First-principles data

According to DFT-HSE06, rhombohedral Au₃VSSe₃ (space group R3m) has a volume of 27.1 Å³ per atom.

According to DFT-PBEsol, monoclinic ZrTi₂GeO₈ (space group Cm) has a volume of 11.9 Å³ per atom.

According to PET-OMat-S (machine-learned potential), orthorhombic TbOF (space group Cmme) has a volume of 12.1 Å³ per atom.

At the GFN1-xTB (tight binding) level, SnGe (space group C2/m) shows a volume of 28.2 Å³ per atom.

At the DFT-PBEsol level, hexagonal CrV₂WN₄ (space group P6̄m2) shows a volume of 8.7 Å³ per atom.

At the PET-OMat-S (machine-learned potential) level, orthorhombic Cd₂ZnSSe₂ (space group Cmc2₁) ([100] axis strained uniaxially by +2.4%) shows a volume of 26.5 Å³ per atom.

At the DFT-r2SCAN level, orthorhombic Fe₃Co₃Pt₂ (space group Fmmm) (-1.5% biaxial strain parallel to (010)) (remark: doubtful: it relaxed to a cell whose proportions differ from the given one's by over 8%) shows a volume of 12.6 Å³ per atom.

According to Stillinger-Weber (force field), Cd6Se4TeS (space group C222) has a volume of 28.2 Å³ per atom.

At the PET-MAD-S 1.6 (machine-learned potential) level, HfVSb (space group I4/mmm) shows a volume of 19.1 Å³ per atom.

According to DFT (LDA), rhombohedral Mg₂ScN (space group R3̄m) has a volume of 16.8 Å³ per atom.

According to DFT-r2SCAN, tetragonal FeTa₂O₆ (space group P4₂/mnm) has a volume of 11.6 Å³ per atom. When FeTa2O6 (P42/mnm) is measured, the volume is 11.58 Å³/atom (diffraction).

According to PET-OMat-S+D3(BJ) (machine-learned potential), BSe (space group P-3m1) has a volume of 16.0 Å³ per atom.

At the DFT-HSE06 level, monoclinic BaAl₄O₇ (space group C2/c) ([001] axis strained uniaxially by +2.4%) shows a volume of 14.0 Å³ per atom.

At the GFN1-xTB (tight binding) level, TaNb11 (space group Immm) shows a volume of 18.8 Å³ per atom.

According to DFT-HSE06, WSe3O12 (space group C2) (+2% uniaxial strain along [001]) has a volume of 9.6 Å³ per atom.

At the DFT-PBEsol level, Ti2GaC MAX phase (space group P63/mmc) (+2.4% uniaxial strain along [0001]) shows a volume of 13.6 Å³ per atom.

At the Stillinger-Weber (force field) level, wurtzite CdS (space group P63mc) (-0.5% uniaxial strain along [1-100]) shows a volume of 24.8 Å³ per atom. Measurements on unstrained CdS (P63mc) find a volume of 25.12 Å³/atom (diffraction).

According to DFT-r2SCAN, CsCoCl3 (space group P63/mmc) has a volume of 27.2 Å³ per atom. Experimentally, it has a volume of 27.09 Å³/atom (diffraction).

At the DFT-r2SCAN level, tetragonal Zr₂MnPt₉ (space group P4/mmm) shows a volume of 15.9 Å³ per atom.

At the DFT-PBEsol level, tetragonal ordered Si₀.₅Ge₀.₅ (space group P4̄m2) shows a volume of 21.4 Å³ per atom.

At the MACE-MPA-0 (machine-learned potential) level, monoclinic La₂Co₂PbGe₃Si₂ (space group C2) shows a volume of 19.5 Å³ per atom.

According to DFT-r2SCAN, orthorhombic Cu₂HgSiS₂Te₂ (space group Fmm2) has a volume of 23.6 Å³ per atom.

According to DFT-PBEsol, MnCr2Co3 (space group C2/m) has a volume of 10.3 Å³ per atom.

At the DFT-PBEsol level, rhombohedral Bi₂RuAlO₆ (space group R3̄) shows a volume of 11.5 Å³ per atom.

At the EAM (force field) level, orthorhombic Ti₂FeCo₂ (space group Immm) ([001] axis strained uniaxially by -2%) shows a volume of 14.1 Å³ per atom.

At the DFT-r2SCAN level, orthorhombic LuSe₂ (space group Pma2) shows a volume of 22.2 Å³ per atom.

At the DFT-HSE06 level, tetragonal Na₂TiFCl₄ (space group P4/mmm) shows a volume of 23.6 Å³ per atom.

At the PET-OMat-S (machine-learned potential) level, monoclinic Sc₆Fe₃Zn₃BC₂ (space group C2/m) shows a volume of 15.5 Å³ per atom.

According to MS0, orthorhombic NbAu₅ (space group Cmmm) (+1% biaxial strain parallel to (001)) has a volume of 17.0 Å³ per atom.

At the DFT-r2SCAN level, CdInAlSe4 (space group I-4) shows a volume of 28.0 Å³ per atom.

At the DFT-PBEsol level, hexagonal HfRhGa (space group P6̄2m) shows a volume of 16.2 Å³ per atom.

At the DFT-PBEsol level, Al2SiSe (space group I-42d) (at 4 GPa) shows a volume of 22.1 Å³ per atom.